{"compound": "Ca₂MoAgO₆", "space_group": "C2/m, No. 12", "method": "optB88-vdW", "volume [Å³/atom]": 13.2}
{"compound": "scrutinyite (PbO₂)", "method": "r2SCAN", "volume [Å³/atom]": 13.8, "observed": "volume = 13.49 Å³/atom (diffraction)"}
{"compound": "Li₂PtCl₆", "space_group": "Fm3̄m, No. 225", "method": "HSE06", "volume [Å³/atom]": 24.1}
{"compound": "Pb₂Mg₃S₄Se", "space_group": "R3m, No. 160", "method": "PBEsol", "volume [Å³/atom]": 27.2}
{"compound": "HfNbCoGe₂", "space_group": "C2/m, No. 12", "system": "-1% biaxial strain in the (001) plane", "method": "MACE-MPA-0 (machine-learned potential)", "volume [Å³/atom]": 15.7}
{"compound": "C6H6INO", "space_group": "P21", "system": "at 0.5 GPa", "method": "PET-OMAD-S+D3(BJ) (machine-learned potential)", "volume [Å³/atom]": 10.1}
{"compound": "PdNiGe₂", "space_group": "P2₁/m, No. 11", "system": "at 6 GPa", "method": "PBEsol", "volume [Å³/atom]": 14.0}
{"compound": "La3SnN2", "space_group": "I4/mmm", "method": "PBEsol", "volume [Å³/atom]": 23.8}
{"compound": "HfZrS₃", "space_group": "C2/m, No. 12", "system": "+1.6% uniaxial strain along [100]", "method": "r2SCAN", "volume [Å³/atom]": 20.3}
{"compound": "Sc₂ZnSnN₄", "space_group": "Pm, No. 6", "method": "r2SCAN", "volume [Å³/atom]": 14.0}
{"compound": "Mg₂PdAl", "space_group": "P4/mmm, No. 123", "system": "-3.6% uniaxial strain along [100]", "method": "LDA", "volume [Å³/atom]": 16.3}
{"compound": "Y₈ON", "space_group": "C2, No. 5", "method": "PET-OMat-S (machine-learned potential)", "volume [Å³/atom]": 29.0}
{"compound": "BaPdPt₂O₆", "space_group": "Cmmm, No. 65", "method": "MACE-MPA-0 (machine-learned potential)", "volume [Å³/atom]": 13.4}
{"compound": "Si₇Ge₂Sn₅", "space_group": "R3m, No. 160", "system": "at 1 GPa", "method": "MACE-MPA-0 (machine-learned potential)", "volume [Å³/atom]": 25.5}
{"compound": "TiSn₃SSe₇", "space_group": "Pm, No. 6", "system": "-1.6% biaxial strain in the (001) plane", "method": "r2SCAN+rVV10", "volume [Å³/atom]": 24.7}
{"compound": "TiNb₃Ga₄", "space_group": "Pmm2, No. 25", "system": "+1% biaxial strain in the (001) plane", "method": "r2SCAN", "volume [Å³/atom]": 16.6}
{"compound": "Pt₇Al₃", "space_group": "C2/m, No. 12", "method": "EAM (force field)", "volume [Å³/atom]": 15.0}
{"compound": "WCrOs", "space_group": "Imma, No. 74", "method": "MS-B86bl", "volume [Å³/atom]": 13.9}
{"compound": "Ta5VSi4", "space_group": "P4/m", "method": "r2SCAN", "volume [Å³/atom]": 15.3}
{"compound": "C₁₇H₁₃F₃O₅S", "space_group": "P1̄, No. 2", "system": "at 2 GPa", "method": "rVV10", "volume [Å³/atom]": 9.1, "observed": "C17H13F3O5S (P-1) at ambient pressure: volume = 10.85 Å³/atom (273 K, diffraction)"}
{"compound": "TiMoCo₄Ag₂", "space_group": "P4̄m2, No. 115", "method": "LDA", "volume [Å³/atom]": 12.4}
{"compound": "NbPd₆Cu", "space_group": "Cmmm, No. 65", "system": "Cmmm order", "method": "PBEsol", "volume [Å³/atom]": 14.4}
{"compound": "HfPd₂Cu", "space_group": "P4/mmm, No. 123", "method": "PBEsol", "volume [Å³/atom]": 15.3}
{"compound": "YCo2NiGa4", "space_group": "R-3m", "method": "HSE03", "volume [Å³/atom]": 14.9}
{"compound": "Mg3Cu2Hg2P4", "space_group": "P-3m1", "method": "r2SCAN", "volume [Å³/atom]": 17.7}
{"compound": "Cd₄MnPd₅", "space_group": "P4/mmm, No. 123", "system": "no spin", "method": "LDA", "volume [Å³/atom]": 15.1}
{"compound": "Nb₃SnO₆", "space_group": "P6₃22, No. 182", "method": "MACE-MPA-0 (machine-learned potential)", "volume [Å³/atom]": 14.6}
{"compound": "HfFe₄Ag", "space_group": "F4̄3m, No. 216", "method": "LDA", "volume [Å³/atom]": 12.5}
{"compound": "Ca₂ZnSO₆", "space_group": "R3̄, No. 148", "method": "r2SCAN", "volume [Å³/atom]": 10.1}
{"compound": "Mg3Zn3S5Se", "space_group": "P1", "method": "PBEsol", "volume [Å³/atom]": 21.4}
{"compound": "α-CdP₂", "system": "at 3 GPa", "method": "HSE06", "volume [Å³/atom]": 22.4, "observed": "CdP2 (Pna21) at ambient pressure: volume = 23.07 Å³/atom (diffraction)"}
{"compound": "Ag₂ZnSiSe₂Te₂", "space_group": "C2, No. 5", "method": "PBEsol", "volume [Å³/atom]": 26.1}